Calculations on C16H11BrO (P21/c) (at 0.5 GPa) with DD-PBE0+SOC yield a theoretical minimum direct band gap of 3.651 eV.
With vdW-DF2, we obtain for NaTi2O4 (Fd-3m) a cell volume per atom of 12.2 Å^3/atom. Experiment gives NaTi2O4 (Pnma) a volume of 10.51 Å³/atom (diffraction).